DFT results

When the (11-20) surface of In2CS (P3m1) (3.8 Å film) is calculated with LDA, the conduction band minimum below the vacuum level is 4.46 eV.
We ran PBEsol on the (11-20) surface of GaAlNAs (R3m) (3.6 Å film) and found that its conduction band minimum below the vacuum level is 3.54 eV.
We ran CHGNet 0.3.0 (machine-learned potential) on the (1 0 1) surface plane of tetragonal Sn₂Mn (I4/mcm, tetragonal) (10.3 Å film) and found that its surface energy per unit area is 0.42 J m⁻².
We ran LDA on a 2D form of rhombohedral NiBr₂ (R3̄m, rhombohedral) (1 layer) and found that its cleavage energy E_cl is 0.23 J m⁻².
When neutral antisite S on the Pt sublattice in orthorhombic PtSnS₄ (Imma, orthorhombic) (24-atom cell, from the pure elements) is calculated with vdW-DF-C09, the formation energy E_f is 1.96 eV.
We ran PET-OMat-S (machine-learned potential) on a neutral N vacancy defect (site 1 of 3) in orthorhombic ordered Sc₀.₇₅In₀.₂₅N (Fmmm, orthorhombic) (32-atom cell, from the pure elements) and found that its formation energy E_f is 2.16 eV.
We ran PBE on a 2D form of Hf₄P₂Se₃SCl₂ (remark: doubtful) and found that its ionisation energy is 5.26 eV.
When the (1 0 0) surface plane of tetragonal Hg₂MgTe₃ (I4̄m2, tetragonal) (6.9 Å film) is calculated with HSE06@PBE, the ionisation energy is 5.48 eV.
We ran r2SCAN on rhombohedral ordered Hf₀.₅Zr₀.₅N (R3̄m, rhombohedral) and found that its lattice parameter a is 3.209 angstrom and its c is 15.88 angstrom.
When hexagonal BiNa₃ (P6₃/mmc, hexagonal) is calculated with LDA, the formation energy per atom is -0.43 eV atom⁻¹. Experiment gives it a formation enthalpy of -180 kJ/mol (powder, experimental enthalpy quoted from thermochemical tables).
When Bi on the W site in hexagonal W₂TiCN₂ (P6̄m2, hexagonal) (1 in 8) is calculated with PBEsol, the lattice parameter a is 2.910 angstrom, the c is 8.440 angstrom, the avg. dopant–NN distance (6 neighbors) is 2.356 angstrom and the volume change per atom is 3.981 %.
When the (010) surface of Pb2TiSnO6 (Amm2) (4.0 Å film) is calculated with PBE, the average nearest-neighbour interatomic distance is 1.994 angstrom, the geometric slab thickness excluding atomic radii is 3.592 angstrom and the min. internuclear distance is 1.797 angstrom.
We ran PBEsol+D3 on the (0 1 0) surface plane of monoclinic Al₂Se₃ (Cc, monoclinic) (6.7 Å film) and found that its ionisation energy is 5.88 eV.
We ran r2SCAN on orthorhombic ZrO₂ (Pnma, orthorhombic) and found that its calculated direct gap E_g,dir is 4.869 eV. In experiments on ZrO2 (monoclinic, P21/c), the smallest direct gap is 5.3 eV (electron energy loss spectroscopy).
We ran LDA on Mo on the Nb site (site 1 of 2) in orthorhombic BiNb₂TaO₁₀ (Amm2, orthorhombic) (1 in 4) and found that its net magnetic moment of the simulation cell (spin only) is 0.992 Bohr magnetons and its maximum local spin moment is 0.153 Bohr magnetons.
We ran Tersoff (force field) on rhombohedral ordered Si₀.₈₇₅Ge₀.₁₂₅ (R3, rhombohedral) and found that its average volume per atom is 18.6 Å^3/atom.
When the (1 0 0) surface plane of monoclinic Cd₄LaNaP₄ (P2/m, monoclinic) (7.0 Å film) is calculated with HSE06@PBE, the calculated VBM–CBM gap is 1.69 eV.
When Cu4OS (P-43m) is calculated with PBEsol (remark: doubtful), the average electronic part of the relative permittivity is 9.951 and the isotropically averaged refractive index n(λ → ∞) is 3.155.
We ran r2SCAN+D3(BJ) on Ga3Al3P2As4 (P3m1) (remark: doubtful: it includes the strain energy of another functional's geometry) and found that its formation energy per atom is -0.54 eV atom⁻¹.
When the (101̄0) surface plane of hcp Al (14.8 Å film) is calculated with PBE, the surface energy per unit area is 0.83 J m⁻². Experimentally, Al (Fm-3m) has a mean surface energy of 1.14 J/m² (at 23-32% of melting temperature, possibly oxidized surface, void annealing).
When the (0 0 1) surface plane of cubic Si₂C (Fd3̄m, cubic) (4.0 Å film) is calculated with PBEsol, the workfunction is 4.23 eV.
When rock-salt TaC (Fm-3m) is calculated with r2SCAN (remark: doubtful), the electronic density of states near the Fermi level (within about 0.4 eV) is 0.296 states/eV per atom.
We ran LDA on orthorhombic Ta₂O₅ (Pmmn, orthorhombic) (remark: doubtful: it includes the strain energy of another functional's geometry) and found that its formation energy per atom is -3.23 eV atom⁻¹. In the lab, Ta2O5 (phase not stated) shows a formation enthalpy of -489 kcal/mol (298 K).
We ran HSE06@PBE on a 2D form of trigonal MoSSe (P3̄m1, trigonal) (1 layer) (remark: doubtful) and found that its ionisation energy is 6.18 eV.
When a neutral Pb vacancy defect in B1 PbTe (32-atom cell, Pb-rich) is calculated with PET-OMat-S (machine-learned potential), the formation energy E_f is 1.72 eV.
We ran PBEsol on the (112̄0) surface plane of rhombohedral SnInAu (R3̄m, rhombohedral) (9.3 Å film) (remark: doubtful) and found that its electronic density of states near the Fermi level (within about 0.2 eV) is 0.335 states/eV per atom.
We ran TPSS on Ga substituting for Ge in GeSi4C5 (P3m1) (1 in 4) (remark: doubtful: it includes the strain energy of another functional's geometry) and found that its energy of substitution is 0.81 eV.
We ran r2SCAN+D3(BJ) on Sn on the Sb site in paraelectric SbSI (1 in 8) and found that its lattice parameter a is 8.663 angstrom, its lattice constant b is 4.061 angstrom, its c is 10.31 angstrom, its avg. dopant–NN distance (3 neighbors) is 2.637 angstrom and its volume change per atom is 0.279 %.
We ran PBE+D3(BJ) on PI3 (R-3) and found that its lattice parameter a is 6.990 angstrom and its ρ_calc is 4.807 g cm⁻³. Experiment gives PI3 (hexagonal, P63) a density of 4.18 g/cm³ (X-ray density).
We ran rev-vdW-DF2 on a 2D form of rhombohedral B₂CSe (R3m, rhombohedral) (1 layer) and found that its calculated VBM–CBM gap is 0.64 eV.
We ran r2SCAN on the (010) surface of TaNb5P6 (Imm2) (10.0 Å film) and found that its electronic density of states near the Fermi level (within about 0.2 eV) is 0.475 states/eV per atom.
When orthorhombic CuAgAs₂S₂ (Pmn2₁, orthorhombic) is calculated with PBE+D3, the electronic density of states near the Fermi level (within about 0.4 eV) is 0.099 states/eV per atom.